DFT results

NaNCO (R3m), at 5 GPa by GGA-PBEsol => hole mass (harmonic mean over directions) 2.029 m_e
Ga3AlBP5 (R3m) by PET-MAD-S 1.6 (machine-learned potential) => bulk modulus 90 GPa
L12 VPd3, +1.6% biaxial strain in the (111) plane by r²SCAN (remark: not the ground state) => volume 14.9 Å³/atom; vs measured: unstrained VPd3 (I4/mmm): volume = 14.34 Å³/atom (diffraction)
Mg2S3O (P21) by GGA-PBEsol (remark: without LO-TO splitting) => top optical phonon 622 cm-1
Mg4GeSn (R-3m) by GGA-PBEsol => shear modulus (Hill average) 31.81 GPa, Young's modulus (Hill average) 78.14 GPa, elastic constant C11 86.57 GPa, elastic constant C12 30.78 GPa, elastic constant C13 25.12 GPa, elastic constant C33 96.11 GPa
potassium hexafluororuthenate(V) (KRuF6) (R-3) by AM05 (remark: doubtful: it relaxed to a cell whose proportions differ from the given one's by over 8%) => volume 17.7 Å³/atom
Cs2H2S (C2/c) by PET-MAD-S 1.6 (machine-learned potential) => volume 27.9 Å³/atom
KScTi2O6 (Imm2) by GGA-PBEsol => volume 11.0 Å³/atom
rhombohedral double perovskite Ba2BiSbO6 by r2SCAN+D3(BJ)-ATM => energy of formation -2.28 eV/atom
Rb2Mg2H4ClF (I4/mmm) by PBEsol+D3(BJ)-ATM => mean electron mass 0.38 m_e
AlCu (P6/mmm) by WC => theoretical band gap 0.00 eV; vs measured: AlCu (C2/m): band gap = 0 eV (metallic, no gap)
NaAl2S3I (Cm) by GGA-PBEsol => lowest optical phonon at the zone centre (negative if imaginary) 35.78 cm⁻¹, mean electronic relative permittivity 4.071, long-wavelength refractive index (mean over directions) 2.018
GaAl3N4 (R3m), at 4 GPa by HSE => theoretical smallest direct gap 4.626 eV; vs measured: Al0.75Ga0.25N (alloy, wurtzite, P63mc): band gap = 5.25 eV (film, 300 K, deep-UV photoluminescence)
Na2MgZnAs2 (P-4m2) by AM05 => volume 21.7 Å³/atom
Ba4RhAsBr2 (P2/m) by GW (G₀W₀@r2SCAN) => theoretical band gap 1.56 eV
Ta2Nb3C2N3 (P-6m2) by HSE => volume 10.9 Å³/atom
WRu3 (Cmmm), on the lattice of WMo3 by r²SCAN => mean distance to the nearest neighbour 2.716 Å, mean distance from the Ru site to its 8 nearest neighbours 2.737 Å
Zr3PtSe8 (P-3m1), at 3 GPa by OFR2 => density of states within about 0.4 eV of the Fermi level 0.175 states/eV per atom
HfGe2 (Cmcm), -3% biaxial strain in the (010) plane by optB88-vdW => density of states within about 0.2 eV of the Fermi level 0.290 states/eV per atom, energy relative to the unstrained cell 23.43 meV/atom, mean in-plane stress, positive in tension -7.103 GPa
Li3Sb (Fm-3m) by GGA-PBEsol => volume 17.2 Å³/atom; vs measured: volume = 17.64 Å³/atom (diffraction)
Bi2Te3 (R-3c) by HSE => volume 37.9 Å³/atom; vs measured: Bi2Te3 (R-3m): volume = 33.87 Å³/atom (diffraction)
MgMnAl (Pmmm) by N12 => density of states within about 0.4 eV of the Fermi level 0.852 states/eV per atom, spin polarisation near the Fermi level -44.18 %, largest spin moment on one atom 2.016 μB
AgAlS2 (R3m) by r²SCAN => theoretical band gap 2.17 eV; vs measured: AgAlS2 (I-42d): band gap = 3.13 eV (single crystal, room-temperature gap)
Sn7C (Pmm2), +0.75% uniaxial strain along [001] by r²SCAN => density of states within about 0.2 eV of the Fermi level 0.153 states/eV per atom, energy relative to the unstrained cell 0.288 meV/atom, uniaxial stress, positive in tension 0.392 GPa
MgScAu2Si2 (P-6m2) by RPA@r2SCAN => energy of formation -0.51 eV/atom
AuZn5 (P-62m), at 7.5 GPa by GGA-PBEsol => density of states within about 0.2 eV of the Fermi level 0.158 states/eV per atom
Y4Ti4Si3Ge (I4mm) by GGA-PBEsol (remark: without LO-TO splitting) => top optical phonon 312 cm-1
Zr3S2Se4 (P-3m1), -2% biaxial strain in the (0001) plane by GFN1-xTB (tight binding) (remark: doubtful: it relaxed to a cell whose proportions differ from the given one's by over 8%) => volume 22.9 Å³/atom
MgScCuSn (F-43m) by GGA-PBEsol => lowest optical phonon at the zone centre (negative if imaginary) 82.71 cm⁻¹, electron-phonon coupling constant λ 0.344, electrons' mean free path at 300 K 7.793 nm
SrSc2S2Se2 (Cccm) by MS2 => hole mass (harmonic mean over directions) 1.480 m_e
BaAg2AlS4 (I222) by r²SCAN (remark: doubtful) => electron-phonon coupling constant λ 0.920, electrons' mean free path at 300 K 2.344 nm
Ta2GaB (R3m), on the lattice of Ta2GaC by PET-OMAD-S (machine-learned potential) (remark: without LO-TO splitting) => top optical phonon 737 cm-1